Simulation summary

formula, space group, system, observed, theory, remark, resistivity from phonons at 300 K (in the basal plane) [μΩ cm], resistivity from phonons at 300 K (along c) [μΩ cm], electron-phonon coupling constant λ, electrons' mean free path at 300 K [nm]
CuNiRu2, "P3m1, No. 156", at the lattice parameters of Ru2IrNi, -, PBEsol, -, 16.98, 21.60, 0.403, 4.799
L1₁-ordered CuPt, -, -, -, PBEsol, -, 2.718, 4.782, 0.144, 28.32
face-centered cubic aluminum, -, +0.8% (111) biaxial strain, "unstrained Al (Fm-3m): resistivity 2.655 μΩ cm (293 K, 99.99+% pure), electron–phonon coupling constant 0.4; unstrained Al (fcc, Fm-3m): resistivity 2.67 μΩ cm (293 K)", r2SCAN, -, 2.188, 2.263, 0.387, 26.14
HfZrTiN3, I4mm, -, -, PBEsol, -, 20.09, 41.04, 0.845, 3.820
copper (Cu), "Fm-3m, No. 225", [111] axis strained uniaxially by +1%, "unstrained Cu (Fm-3m): resistivity 1.673 μΩ cm (DC), electron–phonon coupling constant 0.13 (tunnelling); unstrained Cu (fcc, Fm-3m): resistivity 1.75 μΩ cm", r2SCAN, -, 1.712, 1.744, 0.126, 39.57
9R Li, R-3m, -, "Li (Im-3m): resistivity 8.55 μΩ cm (273 K, conductivity); Li (bcc, Im-3m): resistivity 9.26 μΩ cm; Li (phase not stated): electron–phonon coupling constant 0.41 (empirical, from tunnelling, Tc and specific heat)", r2SCAN, -, 9.503, 8.622, 0.369, 11.51
NiAs-type PtSn, "P63/mmc, No. 194", -3.6% (0001) biaxial strain, -, r2SCAN, -, 8.227, 14.73, 0.443, 12.13
AlB2-type niobium diboride, -, -, "resistivity 12 μΩ cm (293 K), resistivity 32 μΩ cm (AlB2 type, 298 K), electron–phonon coupling constant 0.36 (polycrystal, by McMillan's formula, McMillan formula from calorimetric Tc and Debye temperature)", r2SCAN, -, 9.837, 9.787, 0.802, 6.699
NbW, "P4/nmm, No. 129", superlattice period 4 + 4, -, PBEsol, -, 7.017, 15.75, 0.324, 10.85
Li2PdH2, I4/mmm, -, -, r2SCAN, -, 7.676, 143.7, 0.159, 37.24
tetragonal zirconium dihydride, -, -, -, PBEsol, -, 13.00, 12.37, 0.186, 16.32
SiW, "P-6m2, No. 187", -, -, r2SCAN, -, 19.19, 9.684, 0.224, 13.48
hcp rhenium, "P63/mmc, No. 194", at 10 GPa, "Re (P63/mmc) at ambient pressure: resistivity 17.5 μΩ cm (single crystal, in the basal plane, 275 K), electron–phonon coupling constant 0.46 (by McMillan's formula); Re (hcp, P63/mmc) at ambient pressure: resistivity 17.63 μΩ cm (single crystal, along c, 300 K)", r2SCAN, -, 14.43, 10.30, 0.738, 5.529
HfMoN, "P3m1, No. 156", at the lattice parameters of HfMoC, -, PBEsol, -, 23.74, 19.33, 0.422, 6.379
hexagonal hafnium diboride, -, -, "resistivity 10 μΩ cm, resistivity 8.8 μΩ cm (hexagonal, 298 K)", r2SCAN, -, 4.673, 5.673, 0.134, 46.22
Cu2LaSi2, "I4/mmm, No. 139", -, -, PBEsol, -, 12.02, 11.58, 0.249, 13.93
L10 PtZn, -, -, -, PBEsol, -, 3.615, 2.408, 0.150, 36.53
hexagonal rhenium diboride, -, at 4 GPa, -, PBEsol, -, 11.56, 2.696, 0.216, 18.84
TaWC2, P-6m2, -, -, PBEsol, -, 22.02, 148.3, 0.552, 4.808
vanadium nitride (VN), "P-62m, No. 189", -, "VN (Fm-3m): electron–phonon coupling constant 0.54 (by McMillan's formula, Coulomb parameter 0.11); VN (fcc, Fm-3m): resistivity 85 μΩ cm", r2SCAN, -, 17.51, 28.76, 0.203, 11.61
NiAs-type SnCu, P63/mmc, "+2.4% biaxial strain in the (0001) plane, other dimensions held", -, PBEsol, -, 6.004, 8.274, 0.382, 14.21
L10 PdZn, -, -, -, PBEsol, -, 4.808, 2.626, 0.165, 31.67
B2 AuLu, -, "+3% biaxial strain in (001), no Poisson relaxation", -, PBEsol, -, 23.30, 24.41, 0.548, 5.160
HfN2Ti, "R3m, No. 160", -, -, r2SCAN, -, 27.05, 31.95, 0.554, 4.963
B2 RuAl, Pm-3m, "-3% biaxial strain in the (001) plane, other dimensions held", "unstrained RuAl (Pm-3m): resistivity 14.3 μΩ cm (polycrystal, 300 K, van der Pauw)", PBEsol, -, 5.515, 5.496, 0.340, 10.38
CaNi2Si2, "I4/mmm, No. 139", at the lattice parameters of LaNi2Si2, -, PBEsol, -, 17.53, 14.55, 0.403, 6.477
MoRu3, "P-6m2, No. 187", -, -, r2SCAN, -, 16.19, 22.77, 0.817, 4.018
C3Ti2Zr, "P-3m1, No. 164", -, -, PBEsol, -, 15.59, 13.70, 0.199, 19.66
AgTi2, "I4/mmm, No. 139", +3% (001) biaxial strain, -, PBEsol, -, 23.53, 15.35, 0.250, 8.498
Hf2CSn MAX phase, P63/mmc, -, -, PBEsol, -, 12.65, 24.78, 0.397, 10.19
AsCu3S4, "I-42m, No. 121", at the lattice parameters of Cu3SbS4, -, PBEsol, doubtful, 86.60, 103.4, 0.243, 6.323
bcc vanadium, -, [001] axis strained uniaxially by +0.5%, "unstrained V (Im-3m): resistivity 20 μΩ cm (293 K), electron–phonon coupling constant 0.6 (empirical, from tunnelling or Tc measurements); unstrained V (bcc, Im-3m): resistivity 19.5 μΩ cm (293 K)", r2SCAN, doubtful, 29.89, 30.08, 1.836, 1.357